DFT results

Crystal & Space group & System & Functional & Remark & Result & measured \\
\hline
ordered Ba$_{0.5}$Sr$_{0.5}$ZrO$_3$ & No. 25 & -1% uniaxial strain parallel to [100] & DFT-PBEsol & - & longest center-to-vertex distance in the Sr coordination polyhedron 3.169 Å; mean lateral strain ε$_{lat}$ 0.252 % & - \\
chalcopyrite ZnSiP2 & I-42d & - & DFT-PBE & - & Debye characteristic temperature from elastic data 494.3 K & Debye temperature 445 K (chalcopyrite, calorimetric, 0 K value, low-temperature specific heat) \\
B1 sodium iodide & - & pressure: 1 GPa & GW (G0W0 from PBE) & - & calculated bandgap energy 5.71 eV & NaI (Fm-3m) at ambient pressure: band gap 5.9 eV \\
GaPO4 & C2221 & +1.6% uniaxial strain along [010], other dimensions held & DFT-PBEsol & - & energy relative to the unstrained structure 0.434 meV/atom; σ (uniaxial, tension positive) 0.579 GPa & - \\
LiBPbO$_4$ & No. 82 & - & DFT-r2SCAN & - & calculated direct band gap 2.160 eV & - \\
ZnN$_4$H$_8$Br$_2$ & No. 12 & +2% biaxial (001) strain at constant perpendicular cell length & DFT (LDA) & - & conduction-band effective mass 0.58 m0 & - \\
Ba$_2$TiSnO$_6$ (barium titanium tin oxide) & No. 123 & (001) in-plane biaxial strain of -1.2% & rigid-ion Morse (force field) & - & energy relative to the unstrained structure 3.200 meV/atom; avg. in-plane stress (+ = tension) -3.244 GPa & - \\
germanium telluride & - & freestanding sheet & DFT (LDA) & - & conduction band minimum below the vacuum level 3.61 eV & - \\
LiVSe$_2$ (lithium vanadium selenide) & No. 166 & - & DFT-PBEsol & - & ΔE$_f$ -0.88 eV atom⁻¹ & - \\
Sn2Zn3SeTe4 & Cm & - & HSE06@PBE & - & calculated direct band gap 0.787 eV & - \\
Fe3Co2Cu7 & P-4m2 & - & MACE-MPA-0 (machine-learned potential) & - & ΔE$_f$ 0.15 eV atom⁻¹ & - \\
TaNb$_2$AsO$_{10}$ & No. 81 & - & PET-OMat-S+D3(BJ) (machine-learned potential) & - & isotropic shear modulus μ (Hill approximation) 45.34 GPa; VRH-averaged elastic modulus E 103.9 GPa; C$_{11}$ 139.4 GPa; C$_{12}$ -13.37 GPa; C$_{13}$ 23.45 GPa; C$_{33}$ 94.00 GPa & - \\
Li2CdSn & Fm-3m & - & DFT-r2SCAN & - & atomic volume 18.7 Å³/atom & - \\
ordered Mg$_{0.75}$Zn$_{0.25}$Se & No. 166 & pressure: 6 GPa & DFT-PBEsol & - & atomic volume 18.4 Å³/atom & - \\
SrAl$_2$SnO$_6$ (strontium aluminum tin oxide) & No. 155 & - & DFT-PBEsol & - & calculated bandgap energy 0.76 eV & - \\
Ga$_2$ScBN$_4$ & No. 6 & - & DFT-PBEsol & - & atomic volume 10.6 Å³/atom & - \\
WC-type niobium nitride & No. 187 & (0001) in-plane biaxial strain of -0.5% & DFT-PBE & - & density of electronic states g(E) within roughly 0.2 eV on either side of the Fermi level 0.110 states/eV per atom; energy relative to the unstrained structure 1.244 meV/atom; avg. in-plane stress (+ = tension) -3.726 GPa & - \\
CdZn3O4 & Amm2 & +1.5% biaxial strain in the (001) plane & SevenNet-l3i5+D3(BJ) (machine-learned potential) & - & lowest zone-center optical phonon frequency (negative if imaginary) 60.58 1/cm & - \\
Pb$_4$GeSeTe$_4$ & No. 160 & (0001) in-plane biaxial strain of +1.6% & MACE-MPA-0 (machine-learned potential) & - & energy relative to the unstrained structure 2.716 meV/atom; avg. in-plane stress (+ = tension) 0.820 GPa & - \\
intermetallic ZrAg & No. 166 & - & DFT-r2SCAN & - & atomic volume 20.0 Å³/atom & ZrAg (P4/nmm): volume 19.85 Å³/atom (diffraction) \\
Cd$_3$Ga$_2$SnO$_8$ (cadmium gallium tin oxide) & No. 8 & - & HSE06@PBE & - & calculated direct band gap 2.122 eV & - \\
PbCdSnTe$_3$ (lead cadmium tin telluride) & No. 8 & - & DFT-r2SCAN & doubtful: it includes the strain energy of another functional's geometry & ΔE$_f$ -0.38 eV atom⁻¹ & - \\
HfW$_2$Ge$_3$Si$_3$ & No. 107 & - & optB88-vdW & - & density of electronic states g(E) within roughly 0.2 eV on either side of the Fermi level 0.264 states/eV per atom & - \\
LaPrCF & No. 160 & - & SevenNet-l3i5 (machine-learned potential) & - & lowest zone-center optical phonon frequency (negative if imaginary) 68.09 1/cm & - \\